Ba5 I4 O3 in Imm2 | HSE06 | theoretical Eg (direct) 3.77 eV
TlScAlF7 in P21 | HSE06 | theoretical Eg (direct) 5.74 eV
In1 Na1 P2 in P21 | HSE06 | theoretical Eg (direct) 1.98 eV
Cs2NaAcI6 in P21/c | HSE06 | theoretical Eg (direct) 4.55 eV
Fe1 H3 O3 in R-3 | r2SCAN+rVV10 | theoretical Eg (direct) 1.93 eV
rock-salt SrTe in Fm-3m | HSE06 | theoretical Eg (direct) 3.26 eV; vs experiment: smallest direct gap = 3.6 eV (optical spectroscopy)
Bi1 Cs1 F8 Pb2 in P-3m1 | HSE06 | theoretical Eg (direct) 5.37 eV | density 6.44 g/cm³ | energy relative to the most stable decomposition products 56 meV atom⁻¹
Bi1 Ca1 Cl1 O2 in P21/m | r2SCAN+rVV10 | theoretical Eg (direct) 4.25 eV
Ba2 Li1 N4 Re1 in P21/m | HSE06 | theoretical Eg (direct) 2.83 eV
Be5 Mg1 N4 in P21/m | PBE | theoretical Eg (direct) 3.68 eV
Lu1 O8 S2 Tl1 in P-3m1 | HSE06 | theoretical Eg (direct) 6.74 eV
Bi2 O4 Sr1 in C2/m | HSE06 | theoretical Eg (direct) 3.84 eV
LiBS2 in Fmmm | r2SCAN | theoretical Eg (direct) 2.38 eV
Ag1 Lu1 S2 in R-3m | r2SCAN | theoretical Eg (direct) 2.78 eV
Au1 Rb5 Sn4 in P-1 | HSE06 | theoretical Eg (direct) 1.41 eV
β-BaZrF6 | HSE06 | theoretical Eg (direct) 8.76 eV
Co2 H1 Na1 O4 in P21/m | HSE06 | theoretical Eg (direct) 4.15 eV
Br2 Hg1 in C2/m | r2SCAN+D4 | theoretical Eg (direct) 2.81 eV; vs experiment: Br2 Hg1 (Cmc21): band gap = 3.6 eV (diffuse reflectance)
Cs2 F6 Ga1 Tl1 in Fm-3m | HSE06 | theoretical Eg (direct) 6.56 eV
SrSi2 in P4332 | HSE06 | theoretical Eg (direct) 0.05 eV; vs experiment: smallest direct gap = 0.04 eV (polycrystal, interband onset in infrared optical conductivity)
RbTlBi2O4 in C2 | HSE06 | theoretical Eg (direct) 3.35 eV | density 6.89 g/cm³
Ag1 Bi1 Fr2 in Cmcm | HSE06 | theoretical Eg (direct) 0.96 eV
Mg(OH)2 in Pna21 | r2SCAN+D3 | theoretical Eg (direct) 5.22 eV
Fe1 Na2 O4 Ti1 in P2/m | HSE06 | theoretical Eg (direct) 0.88 eV